According to PET-OMat-S (machine-learned potential), BeHg3S4 (space group I-42m) has a G<sub>Hill</sub> of 24.09 GPa, a Young's modulus (Voigt–Reuss–Hill average) of 63.50 GPa, a c<sub>11</sub> of 78.55 GPa, a c<sub>12</sub> of 47.48 GPa, a c<sub>13</sub> of 48.59 GPa and a c<sub>33</sub> of 77.08 GPa.
According to DFT-PBEsol, tetragonal PrSeCl (space group P4/nmm) has a G<sub>Hill</sub> of 34.53 GPa, a Young's modulus (Voigt–Reuss–Hill average) of 89.06 GPa, a c<sub>11</sub> of 106.8 GPa, a c<sub>12</sub> of 55.50 GPa, a c<sub>13</sub> of 43.69 GPa and a c<sub>33</sub> of 136.4 GPa.
At the SevenNet-0 (machine-learned potential) level, rhombohedral Mg<sub>2</sub>HfAsO<sub>6</sub> (space group R3) shows a G<sub>Hill</sub> of 54.63 GPa, a Young's modulus (Voigt–Reuss–Hill average) of 136.7 GPa, a c<sub>11</sub> of 195.1 GPa, a c<sub>12</sub> of 71.95 GPa, a c<sub>13</sub> of 39.45 GPa and a c<sub>33</sub> of 147.3 GPa.
According to PET-MAD-S 1.6 (machine-learned potential), orthorhombic Sr<sub>4</sub>Cd<sub>3</sub>Ga (space group Pmm2) has a G<sub>Hill</sub> of 10.57 GPa, a Young's modulus (Voigt–Reuss–Hill average) of 27.83 GPa, a ν (Hill average) of 0.316, a speed of sound (longitudinal, polycrystalline) of 2.939 km s⁻¹, a v<sub>t</sub> (polycrystal) of 1.524 km s⁻¹ and a Debye temperature (elastic) of 155.9 K.
According to DFT-r2SCAN, tetragonal ordered PbS<sub>0.5</sub>Te<sub>0.5</sub> (space group P4/mmm) has a G<sub>Hill</sub> of 27.98 GPa, a Young's modulus (Voigt–Reuss–Hill average) of 70.26 GPa, a c<sub>11</sub> of 84.70 GPa, a c<sub>12</sub> of 48.43 GPa and a c<sub>13</sub> of 10.42 GPa.
At the PET-OMat-S (machine-learned potential) level, cubic ordered In<sub>0.5</sub>Ga<sub>0.5</sub>Se (space group Fd-3m) shows a G<sub>Hill</sub> of 20.20 GPa, a Young's modulus (Voigt–Reuss–Hill average) of 51.66 GPa, an ω<sub>max</sub>(Γ) of the simulation cell of 151.8 cm⁻¹, a relative energy vs. P4/mmm ordering of -23.68 meV atom⁻¹, a ν (Hill average) of 0.278 and a speed of sound (longitudinal, polycrystalline) of 3.349 km s⁻¹.
According to SevenNet-l3i5 (machine-learned potential), rhombohedral Fe<sub>5</sub>Al<sub>2</sub>C<sub>3</sub> (space group R-3m) has a G<sub>Hill</sub> of 56.57 GPa, a Young's modulus (Voigt–Reuss–Hill average) of 153.7 GPa, a c<sub>11</sub> of 271.6 GPa, a c<sub>12</sub> of 151.1 GPa, a c<sub>13</sub> of 149.1 GPa and a c<sub>33</sub> of 207.2 GPa.
At the PET-OMat-S (machine-learned potential) level, TiNb5C3 (space group R3) shows a G<sub>Hill</sub> of 79.01 GPa, a Young's modulus (Voigt–Reuss–Hill average) of 209.5 GPa, a c<sub>11</sub> of 371.8 GPa, a c<sub>12</sub> of 115.6 GPa, a c<sub>13</sub> of 112.9 GPa and a c<sub>33</sub> of 375.6 GPa.
According to EAM (force field), triclinic Fe<sub>10</sub>CoPt (space group P-1) has a G<sub>Hill</sub> of 83.51 GPa, a Young's modulus (Voigt–Reuss–Hill average) of 219.1 GPa, a ν (Hill average) of 0.312, a speed of sound (longitudinal, polycrystalline) of 5.595 km s⁻¹, a v<sub>t</sub> (polycrystal) of 2.927 km s⁻¹ and a Debye temperature (elastic) of 431.4 K.
According to SOGGA, Sr2CaPBi (space group P4/mmm, No. 123) has a G<sub>Hill</sub> of 25.14 GPa, a Young's modulus (Voigt–Reuss–Hill average) of 61.03 GPa, a c<sub>11</sub> of 92.86 GPa, a c<sub>12</sub> of 4.63 GPa, a c<sub>13</sub> of 7.12 GPa and a c<sub>33</sub> of 96.19 GPa.
According to MACE-MPA-0 (machine-learned potential), rhombohedral LaCaPO (space group R-3m) has a G<sub>Hill</sub> of 31.34 GPa, a Young's modulus (Voigt–Reuss–Hill average) of 81.28 GPa, a c<sub>11</sub> of 96.80 GPa, a c<sub>12</sub> of 50.64 GPa, a c<sub>13</sub> of 50.86 GPa and a c<sub>33</sub> of 101.1 GPa.
At the SevenNet-0 (machine-learned potential) level, orthorhombic KCaSn<sub>2</sub>O<sub>6</sub> (space group Cmmm) shows a G<sub>Hill</sub> of 56.39 GPa, a Young's modulus (Voigt–Reuss–Hill average) of 147.1 GPa, a ν (Hill average) of 0.304, a speed of sound (longitudinal, polycrystalline) of 6.321 km s⁻¹, a v<sub>t</sub> (polycrystal) of 3.355 km s⁻¹ and a Debye temperature (elastic) of 466.8 K.
At the rigid-ion Morse (force field) level, BaNiO2 (space group P3_121, No. 152) shows a G<sub>Hill</sub> of 27.62 GPa, a Young's modulus (Voigt–Reuss–Hill average) of 73.72 GPa, a c<sub>11</sub> of 113.6 GPa, a c<sub>12</sub> of 62.71 GPa, a c<sub>13</sub> of 57.00 GPa and a c<sub>33</sub> of 93.04 GPa.
According to MACE-MPA-0 (machine-learned potential), triclinic MgAs<sub>4</sub>O<sub>8</sub> (space group P-1) has a G<sub>Hill</sub> of 18.88 GPa, a Young's modulus (Voigt–Reuss–Hill average) of 47.48 GPa, a ν (Hill average) of 0.258, a speed of sound (longitudinal, polycrystalline) of 3.899 km s⁻¹, a v<sub>t</sub> (polycrystal) of 2.227 km s⁻¹ and a Debye temperature (elastic) of 297.6 K.
According to SevenNet-l3i5 (machine-learned potential), monoclinic Hf<sub>6</sub>SiGe<sub>5</sub> (space group C2) has a G<sub>Hill</sub> of 49.70 GPa, a Young's modulus (Voigt–Reuss–Hill average) of 131.9 GPa, a ν (Hill average) of 0.327, a speed of sound (longitudinal, polycrystalline) of 4.186 km s⁻¹, a v<sub>t</sub> (polycrystal) of 2.123 km s⁻¹ and a Debye temperature (elastic) of 268.6 K.
At the DFT-PBEsol level, tetragonal ordered GaP<sub>0.4</sub>As<sub>0.2</sub>Sb<sub>0.4</sub> (space group I-4m2) (lattice fixed to that of In<sub>5</sub>P<sub>2</sub>AsSb<sub>2</sub>) shows a G<sub>Hill</sub> of 26.57 GPa, a Young's modulus (Voigt–Reuss–Hill average) of 54.48 GPa, a c<sub>11</sub> of 55.15 GPa, a c<sub>12</sub> of -0.78 GPa, a c<sub>13</sub> of 3.40 GPa and a c<sub>33</sub> of 49.70 GPa.
At the rev-vdW-DF2 level, HCl (space group I4mm) (at 1.5 GPa) shows a G<sub>Hill</sub> of 6.17 GPa, a Young's modulus (Voigt–Reuss–Hill average) of 16.20 GPa, a relative enthalpy ΔH vs. the Pnma polymorph of 40.46 meV atom⁻¹ and a ν (Hill average) of 0.314.
According to DFT-PBEsol, monoclinic AuRhS<sub>2</sub> (space group P2/c) has a G<sub>Hill</sub> of 36.54 GPa, a Young's modulus (Voigt–Reuss–Hill average) of 99.66 GPa, a ν (Hill average) of 0.364, a speed of sound (longitudinal, polycrystalline) of 4.507 km s⁻¹, a v<sub>t</sub> (polycrystal) of 2.086 km s⁻¹ and a Debye temperature (elastic) of 267.0 K.
At the EAM (force field) level, monoclinic Fe<sub>2</sub>Au<sub>6</sub>Ag (space group C2/m) shows a G<sub>Hill</sub> of 44.13 GPa, a Young's modulus (Voigt–Reuss–Hill average) of 122.0 GPa, a ν (Hill average) of 0.382, a speed of sound (longitudinal, polycrystalline) of 3.744 km s⁻¹, a v<sub>t</sub> (polycrystal) of 1.634 km s⁻¹ and a Debye temperature (elastic) of 219.7 K.
At the MACE-MPA-0 (machine-learned potential) level, monoclinic ScLaRu<sub>2</sub>O<sub>6</sub> (space group C2/m) shows a G<sub>Hill</sub> of 58.99 GPa, a Young's modulus (Voigt–Reuss–Hill average) of 158.9 GPa, a ν (Hill average) of 0.347, a speed of sound (longitudinal, polycrystalline) of 6.222 km s⁻¹, a v<sub>t</sub> (polycrystal) of 3.013 km s⁻¹ and a Debye temperature (elastic) of 436.5 K.
At the EAM (force field) level, platinum (Pt) shows a G<sub>Hill</sub> of 62.15 GPa, a Young's modulus (Voigt–Reuss–Hill average) of 173.6 GPa, a c<sub>11</sub> of 341.9 GPa, a c<sub>12</sub> of 250.1 GPa, a c<sub>44</sub> of 76.11 GPa and a ν (Hill average) of 0.397. As measured, Pt (Fm-3m) has a shear modulus of 63 GPa, a Young's modulus of 168 GPa (fcc), a C11 of 346 GPa (single crystal), a C12 of 250.7 GPa (single crystal, 300 K), a C44 of 73.4 GPa (single crystal, 300 K, inelastic X-ray scattering) and a Poisson's ratio of 0.39 (298 K).
According to GFN1-xTB (tight binding), tetragonal ordered InP<sub>0.5</sub>As<sub>0.5</sub> (space group P4/mmm) has a G<sub>Hill</sub> of 40.56 GPa, a Young's modulus (Voigt–Reuss–Hill average) of 107.0 GPa, a c<sub>11</sub> of 155.9 GPa, a c<sub>12</sub> of 127.2 GPa, a c<sub>13</sub> of 6.89 GPa and a c<sub>33</sub> of 290.7 GPa.
According to MACE-MPA-0 (machine-learned potential), rhombohedral ordered ZnS<sub>0.25</sub>Te<sub>0.75</sub> (space group R3m) has a G<sub>Hill</sub> of 20.43 GPa, a Young's modulus (Voigt–Reuss–Hill average) of 53.40 GPa, a c<sub>11</sub> of 76.81 GPa, a c<sub>12</sub> of 33.28 GPa, a c<sub>13</sub> of 25.51 GPa and a c<sub>33</sub> of 92.81 GPa.
According to MACE-MPA-0 (machine-learned potential), CrCo2 (space group Pnma) (on the lattice of CrRh2) has a G<sub>Hill</sub> of 47.44 GPa, a Young's modulus (Voigt–Reuss–Hill average) of 102.4 GPa, a ν (Hill average) of 0.080, a speed of sound (longitudinal, polycrystalline) of 3.845 km s⁻¹, a v<sub>t</sub> (polycrystal) of 2.598 km s⁻¹ and a Debye temperature (elastic) of 355.6 K.